Computed values

HfZrS4 in P2/m / r²SCAN+D3(BJ) / V/N: 22.9 Å³/atom
CsRb3Pd2H4 in Amm2 / LDA / conduction-band effective mass: 0.30 m₀
ZrSnSe4 in P2_1/m, free-standing 2D crystal, 2L / TASK / theoretical band gap: 1.37 eV
RbLiBr2 in P4/nmm / PET-OMat-S (machine-learned potential) / V/N: 32.2 Å³/atom [observed: RbLiBr2 (Cmcm): volume 31.56 Å³/atom (diffraction)]